When ordered Hf0.5Ti0.5Sn0.5Si0.5O4 [I-4m2] is calculated with PBE+U, the V/N is 12 A^3/atom. In experiments on GeO2 (P3121), the volume is 13.54 Å³/atom (298 K, diffraction). We ran SevenNet-l3i5+D3(BJ) (machine-learned potential) on α-quartz GeO2 [P3121] and found that its V/N is 14 A^3/atom. We ran PET-OMAD-S (machine-learned potential) on CdAl5 [P2/m] and found that its V/N is 17 A^3/atom. We ran MACE-MPA-0 (machine-learned potential) on PbSiC2 [R3m] and found that its V/N is 14 A^3/atom.